## body-centered tetragonal In, under biaxial strain of +1.5% in the (001) plane, other dimensions fixed
AM05 results
N(E) within ~0.2 eV of E_F: 0.457 states/eV per atom
Fermi velocity averaged over the Fermi surface: 14.97 10⁵ m/s
unscreened plasma energy averaged over polarisation directions: 10.39 eV
ab-plane unscreened plasma frequency: 10.48 eV
c-axis unscreened plasma energy: 10.19 eV
(ρλ)_avg over directions: 7.341 10⁻¹⁶ Ω m²
lab value: unstrained In (I4/mmm): plasma energy = 10.9 eV (unrestricted Drude plus two-Lorentz fit)

## B2 ScRu (Pm-3m, No. 221)
DFT-PBE results
N(E) within ~0.2 eV of E_F: 0.935 states/eV per atom
Fermi velocity averaged over the Fermi surface: 5.156 10⁵ m/s

## MgCu2-type ZrW2, +1% (110) biaxial strain
DFT-PBEsol results
N(E) within ~0.2 eV of E_F: 0.463 states/eV per atom
unscreened plasma energy averaged over polarisation directions: 4.645 eV
(ρλ)_avg over directions: 14.40 10⁻¹⁶ Ω m²
strain energy per atom: 4.019 meV atom⁻¹
avg. in-plane stress (+ = tension): 3.506 GPa

## Nb (Im-3m), at 6 GPa
DFT-PBE results
N(E) within ~0.2 eV of E_F: 1.521 states/eV per atom
Fermi velocity averaged over the Fermi surface: 5.606 10⁵ m/s
unscreened plasma energy averaged over polarisation directions: 9.280 eV
(ρλ)_avg over directions: 3.893 10⁻¹⁶ Ω m²
lab value: Nb (Im-3m) at ambient pressure: plasma energy = 7.91 eV (from infrared Drude fit, optical), product of resistivity and mean free path = 3.7 10⁻¹⁶ Ω m² (the empirical constant of Goodman and Kuhn)

## cubic ZrRu3 (Pm-3m, No. 221)
DFT-r2SCAN results
N(E) within ~0.2 eV of E_F: 0.998 states/eV per atom
Fermi velocity averaged over the Fermi surface: 5.091 10⁵ m/s
unscreened plasma energy averaged over polarisation directions: 7.535 eV
(ρλ)_avg over directions: 5.442 10⁻¹⁶ Ω m²

## fluorite-type PtGa2 (Fm-3m, No. 225), at the lattice parameters of AuGa2
DFT-PBE results
N(E) within ~0.2 eV of E_F: 0.469 states/eV per atom
Fermi velocity averaged over the Fermi surface: 8.497 10⁵ m/s

## cubic Mo3Ag (Pm-3m, No. 221)
DFT (LDA) results
N(E) within ~0.2 eV of E_F: 0.598 states/eV per atom
Fermi velocity averaged over the Fermi surface: 6.413 10⁵ m/s
isotropic shear modulus μ (Hill approximation): 103.2 GPa
E_VRH: 273.5 GPa
elastic tensor component C11: 324.2 GPa
elastic tensor component C12: 228.6 GPa

## hexagonal close-packed Tl, external pressure of 0.5 GPa
DFT-r2SCAN results
N(E) within ~0.2 eV of E_F: 0.407 states/eV per atom
Fermi velocity averaged over the Fermi surface: 11.50 10⁵ m/s

## hcp Mg, +3% (10-10) biaxial strain
PBE+rVV10L results
N(E) within ~0.2 eV of E_F: 0.421 states/eV per atom
unscreened plasma energy averaged over polarisation directions: 7.811 eV
(ρλ)_avg over directions: 9.634 10⁻¹⁶ Ω m²
avg. in-plane stress (+ = tension): 1.433 GPa

## Na (Im-3m)
DFT (LDA) results
N(E) within ~0.2 eV of E_F: 0.436 states/eV per atom
Fermi velocity averaged over the Fermi surface: 10.87 10⁵ m/s
isotropic shear modulus μ (Hill approximation): 3.13 GPa
E_VRH: 8.44 GPa
elastic tensor component C11: 10.29 GPa
elastic tensor component C12: 8.70 GPa
lab value: shear modulus = 2.53 GPa, Young's modulus = 6.8 GPa (bcc), C11 = 7 GPa (single crystal, 300 K), C12 = 6.3 GPa

## VGeSi (I4mm)
revPBE results
N(E) within ~0.2 eV of E_F: 0.415 states/eV per atom
Fermi velocity averaged over the Fermi surface: 4.921 10⁵ m/s

## D022 VAl3, +1.5% uniaxial deformation along [110]
DFT-r2SCAN results
remark: doubtful
N(E) within ~0.2 eV of E_F: 0.161 states/eV per atom

## NaCl-type LaP, external pressure of 6 GPa
DFT-PBEsol results
N(E) within ~0.2 eV of E_F: 0.151 states/eV per atom
Fermi velocity averaged over the Fermi surface: 3.836 10⁵ m/s
isotropic shear modulus μ (Hill approximation): 50.05 GPa
E_VRH: 128.8 GPa
elastic tensor component C11: 236.3 GPa
elastic tensor component C12: 32.45 GPa

## AlB2-type TiB2 (P6/mmm, No. 191)
DFT-r2SCAN results
N(E) within ~0.2 eV of E_F: 0.125 states/eV per atom

## L12 ScPd3 (Pm-3m)
DFT (LDA) results
N(E) within ~0.2 eV of E_F: 0.691 states/eV per atom
Fermi velocity averaged over the Fermi surface: 3.679 10⁵ m/s

## L12 ScAl3
DFT-PBE results
N(E) within ~0.2 eV of E_F: 0.327 states/eV per atom
Fermi velocity averaged over the Fermi surface: 7.188 10⁵ m/s